Computed values

Compound, Space group, System, Method, Formation energy from the elements [eV atom⁻¹], lab value
SrCo2S2, I4/mmm, -, r²SCAN, -0.92, -
Zr2P2TeS, P4mm, non-spin-polarized, r²SCAN, -1.20, -
CrOCl, Pmmn, -, r²SCAN+U, -1.94, formation enthalpy -566.47 kJ/mol (298 K)
Bi7O5F11, C2, -, r²SCAN+rVV10, -2.25, -
Li2FeO3, Cc, -, r²SCAN+U, -1.85, -
Zr5HgSb3, P6_3/mcm, -, r²SCAN, -0.75, -
LiMnO2, P21, -, r²SCAN+U+rVV10, -2.12, "LiMnO2 (Pmmn): formation enthalpy -839.4 kJ/mol (powder, 300 K)"
Rb2ZnTe2, Ibam, -, r²SCAN, -1.05, -